r²SCAN gives Ti6O7 (P-1) a calculated band gap Eg of 0.00 eV.
In experiments on KClO4 (Pnma), the band gap is 6.0 eV (approximate value). HSE06 predicts that KClO4 (Pnma) has a calculated band gap Eg of 8.15 eV.
r²SCAN gives TiMoIr₆ (Fm3̄m, #225) a calculated band gap Eg of 0.00 eV.
evGW0 gives BaSrO₂ (R3̄m, #166) a calculated band gap Eg of 4.87 eV.
r²SCAN gives Co₈Ni₂₃Os (P4/mmm, #123) a calculated band gap Eg of 0.00 eV.
r2SCAN+rVV10 predicts that Cs3Hg4 (Immm) has a calculated band gap Eg of 0.00 eV.
HSE06 predicts that Zn₃Al₂S₆ (R3, #146) has a calculated band gap Eg of 3.71 eV.
r2SCAN+rVV10 predicts that In₃Te₂Se (I4/mmm, #139) has a calculated band gap Eg of 0.00 eV.
r²SCAN predicts that CaPt₅As (R3̄, #148) has a calculated band gap Eg of 0.00 eV.
HSE06 gives ZnSnBiAs (Cc) (remark: without spin-orbit coupling) a calculated band gap Eg of 0.08 eV.
In the lab, CuGaTe2 (I-42d) shows a band gap of 1.23 eV (chalcopyrite). DD-r2SCANH with spin-orbit coupling predicts that chalcopyrite copper gallium ditelluride has a calculated band gap Eg of 0.99 eV.
HSE06 predicts that Li2ZnSiO4 (Pmn21) has a calculated band gap Eg of 5.84 eV.
evGW0 predicts that beta-silver vanadium trioxide (Cm, #8) has a calculated band gap Eg of 3.19 eV.
Experimentally, TiSn2O4 (P42/mbc) has an optical gap of 1.5 eV (roughly, the onset of the photovoltage, at an unstated temperature, by surface photovoltage spectroscopy, on a powder). HSE06 gives TiSn₂O₄ (P4₂/mbc, #135) a calculated band gap Eg of 1.92 eV.
r2SCAN+rVV10 predicts that Ni₂ZrTe₃ (P2₁/m, #11) has a calculated band gap Eg of 0.00 eV.
DD-r2SCANH with spin-orbit coupling gives ScGaO₃ (P6₃cm, #185) a calculated band gap Eg of 6.01 eV.
HSE06 predicts that LiAgGa (P63/mmc) has a calculated band gap Eg of 0.00 eV.
As measured, Bi4GeTe7 (P-3m1) has a band gap of 0.21 eV (powder, temperature dependence of resistivity in the intrinsic region). HSE06 predicts that Bi₄GeTe₇ (P3̄m1, #164) (remark: without spin-orbit coupling) has a calculated band gap Eg of 0.95 eV.
HSEsol gives Cu8Mg4Ge4Te15Se (Cm) a calculated band gap Eg of 0.98 eV.
r²SCAN gives Sc₃₂N₃₁ (Pm3̄m, #221) (NM calculation) a calculated band gap Eg of 0.00 eV.
HSE06 predicts that Li₂BaS₂ (I4/mmm, #139) has a calculated band gap Eg of 2.93 eV.
In experiments on CoB (Pnma), the band gap is 0 eV (a metal, no gap). HSE06 predicts that CoB (Pnma) has a calculated band gap Eg of 0.11 eV.
r²SCAN predicts that Sc8PtIn23 (P4/mmm) has a calculated band gap Eg of 0.00 eV.
r2SCAN+rVV10 predicts that YMnSi (P4/nmm, #129) has a calculated band gap Eg of 0.00 eV.
HSE06 predicts that KLiSmTaO₅ (P4/nmm, #129) (remark: 4f levels left out) has a calculated band gap Eg of 4.84 eV.
r2SCANh predicts that Sr₂₀Au₇ScO₃₂ (I4̄2m, #121) has a calculated band gap Eg of 2.84 eV.
r²SCAN gives CaRu₂GeN (Cmcm, #63) a calculated band gap Eg of 0.00 eV.
HSE06 gives TbSb3Te6 (P21/m) (remark: 4f levels left out) a calculated band gap Eg of 0.69 eV.
r²SCAN predicts that Hf2TiO6 (Pbcn) has a calculated band gap Eg of 3.82 eV.
HSE06 gives Y₁₆BiHf₁₅O₅₆ (R3̄m, #166) a calculated band gap Eg of 1.12 eV.
DD-RSH-CAM with spin-orbit coupling predicts that GaAl₂Te₃ (C2/m, #12) has a calculated band gap Eg of 2.17 eV.
In experiments on SiC (hexagonal, P63mc), the band gap is 2.86 eV (single crystal). HSE06 predicts that 10H-SiC (P3m1) has a calculated band gap Eg of 2.90 eV.